DFT results

formula, symmetry, case, functional, remark, result, measured
InGaN2, No. 38, -, r2SCAN+D4, -, calculated widest gap in the density of states around EF 0.705 eV; calculated highest occupied to lowest unoccupied eigenvalue gap 0.705 eV, "In0.5Ga0.5N (alloy, wurtzite, P63mc): band gap 1.75 eV (film, 295 K, optical absorption)"
iridium dinitride (IrN2), No. 14, "Al_{N} (site 1 of 2), 1 out of 24", PBEsol0, doubtful: the cell isn't fully relaxed, calculated widest gap in the density of states around EF 1.370 eV; calculated highest occupied to lowest unoccupied eigenvalue gap 1.370 eV, -
PdAg2F5, No. 2, "V_{Pd}^0, 32-atom host supercell", DFT (r2SCAN), doubtful, calculated widest gap in the density of states around EF 0.239 eV, -
CsHSe, No. 160, "V_{Se}^0, 36-atom host supercell", RS-DDH, -, calculated widest gap in the density of states around EF 4.625 eV; calculated highest occupied to lowest unoccupied eigenvalue gap 4.625 eV, -
potassium metaplumbate (K2PbO3), No. 36, "Sc_{Pb}, 1 out of 6", hybrid DFT (HSE06), -, calculated widest gap in the density of states around EF 1.657 eV; calculated highest occupied to lowest unoccupied eigenvalue gap 1.657 eV; total spin moment ms of the cell 1 μ_B; largest local magnetic moment (spin contribution) 0.838 μ_B, -
Cd3STe2, P3m1, -, hybrid DFT (HSE06), -, calculated widest gap in the density of states around EF 0.959 eV; calculated highest occupied to lowest unoccupied eigenvalue gap 0.959 eV, -
Ga4P3Sb, No. 1, -, SCAN0, -, calculated widest gap in the density of states around EF 1.716 eV; calculated highest occupied to lowest unoccupied eigenvalue gap 1.716 eV, -
Ba2CoSi2O7, No. 15, "N_{O} (site 2 of 4), 1 out of 28", hybrid DFT (HSE06), -, calculated widest gap in the density of states around EF 2.718 eV; calculated highest occupied to lowest unoccupied eigenvalue gap 2.718 eV; total spin moment ms of the cell 13 μ_B; largest local magnetic moment (spin contribution) 2.857 μ_B, -
Ga5Al3As6Sb2, No. 6, -, hybrid DFT (HSE06), -, calculated widest gap in the density of states around EF 1.306 eV; calculated highest occupied to lowest unoccupied eigenvalue gap 1.306 eV, -
Cs4Tl2Rh2BrCl11, No. 99, dopants on mutually distant sites, DFT (r2SCAN), -, calculated widest gap in the density of states around EF 1.720 eV; calculated highest occupied to lowest unoccupied eigenvalue gap 1.720 eV, -
SrPb2O2Cl2, No. 12, -, hybrid DFT (HSE06), -, calculated widest gap in the density of states around EF 3.375 eV; calculated highest occupied to lowest unoccupied eigenvalue gap 3.375 eV, -
Ta2O5, Pmmn, "V substituting for Ta, 25% V", TASK, -, calculated widest gap in the density of states around EF 2.200 eV; calculated highest occupied to lowest unoccupied eigenvalue gap 2.200 eV, undoped Ta2O5 (phase not stated): band gap 3.9 eV
Ga4Al3P4As3, No. 160, "As_{Ga}^0 (site 3 of 4), 42-atom host supercell", hybrid DFT (HSE06), -, calculated widest gap in the density of states around EF 0.726 eV; calculated highest occupied to lowest unoccupied eigenvalue gap 0.726 eV, -
wolframite-type indium orthovanadate, No. 13, "Cu_{In}, 1 out of 4", DSH, -, calculated widest gap in the density of states around EF 2.387 eV; calculated highest occupied to lowest unoccupied eigenvalue gap 2.387 eV; total spin moment ms of the cell 2 μ_B; largest local magnetic moment (spin contribution) 1.268 μ_B, -
YTiNO2, No. 24, "O_{i}^0, 40-atom host supercell", DFT (r2SCAN), -, calculated widest gap in the density of states around EF 1.484 eV; calculated highest occupied to lowest unoccupied eigenvalue gap 1.484 eV, -
Li2HfCl6, -, "S substituting for Cl in a sheet, 1 in 24", HSE12s, -, calculated widest gap in the density of states around EF 2.467 eV; calculated highest occupied to lowest unoccupied eigenvalue gap 1.967 eV; total spin moment ms of the cell 1 μ_B; largest local magnetic moment (spin contribution) 0.671 μ_B, -
LiFeO3, P1, -, OFR2, not the ground state, calculated widest gap in the density of states around EF 0.448 eV; calculated highest occupied to lowest unoccupied eigenvalue gap 0.448 eV, -
olivine cobalt(III) phosphate, -, "Ni_{Co}, 25% Ni-doped", HISS, not the ground state, calculated widest gap in the density of states around EF 2.619 eV; calculated highest occupied to lowest unoccupied eigenvalue gap 2.619 eV; total spin moment ms of the cell 13 μ_B; largest local magnetic moment (spin contribution) 3.253 μ_B, -
HfZr2SnSe8, No. 164, -, HSE06+D3(BJ), -, calculated widest gap in the density of states around EF 1.012 eV; calculated highest occupied to lowest unoccupied eigenvalue gap 1.012 eV, -
Mg2InAl3O8, No. 12, "V_{Al}^0 (4-fold site), 28-atom host supercell", PBEsol+SOC, -, calculated widest gap in the density of states around EF 2.568 eV; calculated highest occupied to lowest unoccupied eigenvalue gap 0.000 eV, -
Cd5STe4, No. 8, -, GLLB-SC, -, calculated widest gap in the density of states around EF 1.235 eV; calculated highest occupied to lowest unoccupied eigenvalue gap 1.235 eV, -
dimagnesium silicate (Mg2SiO4), No. 164, "Cu_{Si}, 1 out of 6", r2SCAN0, -, calculated widest gap in the density of states around EF 4.080 eV; calculated highest occupied to lowest unoccupied eigenvalue gap 3.349 eV; total spin moment ms of the cell 3 μ_B; largest local magnetic moment (spin contribution) 1.038 μ_B, "undoped Mg2SiO4 (forsterite, Pnma): band gap 8.8 eV (298 K, approximate value)"
Na2ScCrSe4, No. 10, "Co_{Cr}, 1 out of 4", hybrid DFT (HSE06), doubtful: the result may owe much to the strain of another method's geometry, calculated widest gap in the density of states around EF 0.741 eV; calculated highest occupied to lowest unoccupied eigenvalue gap 0.741 eV, -
Mo2STe3, No. 156, -, hybrid DFT (HSE06), -, calculated widest gap in the density of states around EF 0.620 eV; calculated highest occupied to lowest unoccupied eigenvalue gap 0.620 eV, -